With r²SCAN, we obtain for niobium monoxide (NbO) (Pm-3m, no. 221) a volume of 13 Å³/atom. Experimentally, it has a volume of 12.44 Å³/atom (diffraction).

With r2SCAN+D4, we obtain for NaLi2Ca6N3Se3 (C2/m, no. 12) (remark: doubtful: it includes the strain energy of another functional's geometry) an energy of mixing from LiCa2NSe and NaCa2NSe in the P4/mmm structure of -1.975 meV/atom.

With GGA-PBEsol, we obtain for a substitutional S impurity at the Se site in indium selenide In3Se4 (P-43m, no. 215) (1 in 16) a density of states within about 0.4 eV of the Fermi level of 0.368 states/eV per atom.

Calculations on the magnesium beryllium lead phosphide MgBePb2P4 (I-4, no. 82) with GGA-PBEsol yield a volume of 23 Å³/atom.